Within GGA-PBEsol, ScGeS (P4/nmm, No. 129) (in the YGeS lattice) is found to have a mean density of states in a window of roughly ±0.2 eV centred on EF of 0.364 states/eV per atom, a Drude ħω_p (rms average over x, y and z) of 5.374 eV, an ωp (basal plane) of 6.474 eV, an unscreened plasma frequency along c of 1.681 eV, a ⟨ρλ⟩ (orientational average) of 15.24 10⁻¹⁶ Ω m² and a ρλ perpendicular to the c-axis of 10.90 10⁻¹⁶ Ω m².
AlB3N4 (Cm, No. 8) ([100] axis strained uniaxially by -0.8%) was studied in GFN1-xTB (tight binding) (remark: doubtful: it relaxed to a cell whose proportions differ from the given one's by over 8%), where its calculated minimum direct energy gap equals 0.532 eV.
Within DFT-LDA, TiZrBa2O6 (Fm-3m, No. 225) (remark: doubtful: it includes the strain energy of another functional's geometry) is found to have a ΔEf of -3.64 eV/atom.
LaNiSb (F-43m) was studied in PET-OMat-S (machine-learned potential), where its bulk modulus B0 equals 82 GPa.
Within HSE06 hybrid DFT, wolframite-type NbScO4 (P2/c, No. 13) is found to have a calculated minimum direct energy gap of 5.173 eV. In the lab, it shows a band gap of 4.8 eV (monoclinic wolframite-type, powder, UV-vis diffuse reflectance).
Within r2SCAN meta-GGA, Cd4SSeTe2 (R3m, No. 160) ((0001) in-plane biaxial strain of +1%, no out-of-plane cell relaxation) is found to have a strain energy of 1.995 meV per atom and a mean in-plane normal stress in the tension-positive convention of 1.009 GPa.
Y2O3 (Pbcn, No. 60) (P = 5 GPa) was studied in r2SCAN meta-GGA, where its volume equals 13.7 Å³/atom. When Y2O3 (Ia-3) at ambient pressure is measured, the volume is 14.89 Å³/atom (diffraction).
ScInSe2 (Cm) was studied in r2SCAN meta-GGA, where its volume equals 25.6 Å³/atom.
Within r2SCAN meta-GGA, Ta2B (R3m, No. 160) is found to have a mean density of states in a window of roughly ±0.2 eV centred on EF of 0.567 states/eV per atom, a Drude ħω_p (rms average over x, y and z) of 3.771 eV, an ωp (basal plane) of 4.470 eV, an unscreened plasma frequency along c of 1.643 eV, a ⟨ρλ⟩ (orientational average) of 14.16 10⁻¹⁶ Ω m² and a ρλ perpendicular to the c-axis of 10.27 10⁻¹⁶ Ω m².
Within PET-MAD-S 1.6 (machine-learned potential), CuGe2Sb3 (Imm2, No. 44) is found to have a G_VRH of 20.13 GPa, a VRH Young's modulus of 53.18 GPa, a Poisson's ratio (Voigt–Reuss–Hill average) of 0.321, a longitudinal wave speed cL in a polycrystal of 3.660 km s⁻¹, an aggregate shear-wave velocity VS of 1.879 km s⁻¹ and an elastic-constant Debye temperature TD of 206.7 K.
Bi3SbS3Te3 (Pm, No. 6) was studied in r2SCAN+D3(BJ), where its ΔEf equals -0.34 eV/atom.
Within v2-sregTM, ScSbSe (P4/nmm, No. 129) ([001] axis strained uniaxially by +3%) is found to have a mean density of states in a window of roughly ±0.2 eV centred on EF of 0.426 states/eV per atom.